When ordered Mg0.5Zn0.5S (P4/mmm) is calculated with revTPSS, the density of states within about 0.2 eV of the Fermi level is 0.115 states/eV per atom.
We ran DFT (PBEsol) on CoNi3Al4 (P4/mmm) (+0.75% biaxial strain in the (001) plane) and found that its density of states within about 0.2 eV of the Fermi level is 0.617 states/eV per atom, its energy relative to the unstrained cell is 0.712 meV/atom and its mean in-plane stress, positive in tension is 1.352 GPa.
When Pb2BiNbO6 (P4/mmm) is calculated with DFT (r2SCAN), the density of states within about 0.2 eV of the Fermi level is 0.174 states/eV per atom.
When ordered W0.5Mo0.5O3 (P4/mmm) (at 10 GPa) is calculated with DFT (PBEsol), the density of states within about 0.2 eV of the Fermi level is 0.073 states/eV per atom.
We ran PW91 on ordered CrS0.5Se0.5 (P3m1) and found that its density of states within about 0.2 eV of the Fermi level is 0.685 states/eV per atom, its mean Fermi velocity is 2.865 10⁵ m/s, its spin polarisation near the Fermi level is 99.99 % and its largest spin moment on one atom is 3.430 μB.
When RuPtNi2Si4 (Pm) (+1.5% uniaxial strain along [100]) is calculated with DFT (PBE), the density of states within about 0.2 eV of the Fermi level is 0.320 states/eV per atom, the energy relative to the unstrained cell is 1.359 meV/atom and the uniaxial stress, positive in tension is 2.610 GPa.
When AuSn3 (Pm-3m) is calculated with LDA (VWN) (remark: doubtful), the density of states within about 0.2 eV of the Fermi level is 0.428 states/eV per atom.
When Zr4CN2 (I4/mmm) (+3% uniaxial strain along [110], other dimensions held) is calculated with DFT (PBEsol), the density of states within about 0.2 eV of the Fermi level is 0.537 states/eV per atom, the energy relative to the unstrained cell is 12.62 meV/atom and the uniaxial stress, positive in tension is 9.643 GPa.
When NbTiN2 (P-6m2) is calculated with DFT (PBEsol), the density of states within about 0.2 eV of the Fermi level is 0.452 states/eV per atom, the mean Fermi velocity is 3.751 10⁵ m/s, the Drude plasma energy (mean over directions) is 4.373 eV, the Drude plasma energy (in the basal plane) is 3.537 eV, the Drude plasma energy (along c) is 5.688 eV and the resistivity times mean free path, ρλ (mean over directions) is 10.87 10⁻¹⁶ Ω m². Measurements on Ti0.5Nb0.5N (alloy, Fm-3m) find a plasma energy of 8.57 eV (film, ellipsometry).
We ran optB88-vdW on AgCu2AuSn2 (I4mm) (+1% biaxial strain in the (100) plane) and found that its density of states within about 0.2 eV of the Fermi level is 0.340 states/eV per atom.
When monoclinic Cr3Se4 (C2/m) is calculated with DFT (PBEsol), the density of states within about 0.2 eV of the Fermi level is 0.339 states/eV per atom, the spin polarisation near the Fermi level is 73.50 % and the largest spin moment on one atom is 3.425 μB. In the lab, it shows an ordered moment of 4 μB (for Cr, 4.2 K, Cr I site).
We ran DFT (PBEsol) on W2N (P42/mnm) (on the lattice of Ti2N) and found that its density of states within about 0.2 eV of the Fermi level is 0.566 states/eV per atom.
When Ba2FeTaO6 (P4/mmm) is calculated with DFT (PBEsol) (remark: not the ground state), the density of states within about 0.2 eV of the Fermi level is 0.244 states/eV per atom, the spin polarisation near the Fermi level is -49.99 % and the largest spin moment on one atom is 3.298 μB.
When CdCu2 (I4/mmm) (on the lattice of ScCu2) is calculated with DFT (PBEsol), the density of states within about 0.2 eV of the Fermi level is 0.298 states/eV per atom and the mean Fermi velocity is 12.25 10⁵ m/s.
We ran WC on ordered CoNiGe0.5Si1.5 (Pm) and found that its density of states within about 0.2 eV of the Fermi level is 0.368 states/eV per atom.
When Fe2CoPt (Cmmm) is calculated with DFT (PBE), the density of states within about 0.2 eV of the Fermi level is 0.952 states/eV per atom, the mean Fermi velocity is 2.937 10⁵ m/s, the spin polarisation near the Fermi level is -63.34 % and the largest spin moment on one atom is 2.723 μB.
We ran DFT (PBE) on Ag5CuSn2 (Pm) (+3% biaxial strain in the (001) plane, other dimensions held) (remark: doubtful: the k-mesh, or the interpolation on it, may be too coarse) and found that its density of states within about 0.2 eV of the Fermi level is 0.296 states/eV per atom.
When Ni3Au3Sn2 (R-3m) (+1.5% biaxial strain in the (11-20) plane, other dimensions held) is calculated with DFT (r2SCAN), the density of states within about 0.2 eV of the Fermi level is 0.457 states/eV per atom, the energy relative to the unstrained cell is 5.536 meV/atom and the mean in-plane stress, positive in tension is 3.439 GPa.
When NbV3Si4 (Pmmm) is calculated with DFT (PBEsol), the density of states within about 0.2 eV of the Fermi level is 0.687 states/eV per atom.
We ran LAK on ordered Hf0.5Zr0.5N (P-6m2) (+0.5% uniaxial strain along [1-100]) and found that its density of states within about 0.2 eV of the Fermi level is 0.255 states/eV per atom, its energy relative to the unstrained cell is 0.385 meV/atom and its uniaxial stress, positive in tension is 2.241 GPa.
When TiPtCuAl3 (Amm2) (at 3 GPa) is calculated with DFT (PBEsol), the density of states within about 0.2 eV of the Fermi level is 0.459 states/eV per atom.
We ran DFT (PBEsol) on AuAg4 (R-3m) and found that its density of states within about 0.2 eV of the Fermi level is 0.258 states/eV per atom.
When WN (P63/mmc) is calculated with DFT-LDA, the density of states within about 0.2 eV of the Fermi level is 0.626 states/eV per atom, the mean Fermi velocity is 4.579 10⁵ m/s, the shear modulus (Hill average) is 127.5 GPa, the Young's modulus (Hill average) is 346.4 GPa, the elastic constant C11 is 631.6 GPa and the elastic constant C12 is 279.6 GPa. In experiments on WN (phase not stated), the Young's modulus is 390 GPa (single crystal).
When ZnSe2 (P-3m1) is calculated with PBE+D3(BJ), the density of states within about 0.2 eV of the Fermi level is 0.659 states/eV per atom, the mean Fermi velocity is 6.760 10⁵ m/s and the energy relative to the pyrite structure is 218.9 meV/atom.
When SnReS2Te2 (P3m1) is calculated with DFT-LDA, the density of states within about 0.2 eV of the Fermi level is 0.718 states/eV per atom.
When TlIn (R-3m) is calculated with DFT (PBE), the density of states within about 0.2 eV of the Fermi level is 0.508 states/eV per atom and the mean Fermi velocity is 11.24 10⁵ m/s.
We ran DFT-LDA on TiSnNbS6 (P3m1) (+2% uniaxial strain along [11-20], other dimensions held) and found that its density of states within about 0.2 eV of the Fermi level is 0.320 states/eV per atom.
When TiPt2Se6 (P-3m1) (+1.2% uniaxial strain along [1-100]) is calculated with DFT-LDA, the density of states within about 0.2 eV of the Fermi level is 0.268 states/eV per atom.
When ordered Ni2Ge0.5Si0.5 (P-6m2) is calculated with RPBE, the density of states within about 0.2 eV of the Fermi level is 0.602 states/eV per atom.
We ran DFT-LDA on PtSe2 (P-3m1) (on the lattice of PtS2) and found that its density of states within about 0.2 eV of the Fermi level is 0.285 states/eV per atom.
We ran DFT (PBE) on CaZrPd4Bi2 (R-3m) (+1% biaxial strain in the (0001) plane) and found that its density of states within about 0.2 eV of the Fermi level is 0.266 states/eV per atom.
We ran RPBE on ZrCo2NiGe4 (Pm) and found that its density of states within about 0.2 eV of the Fermi level is 0.534 states/eV per atom.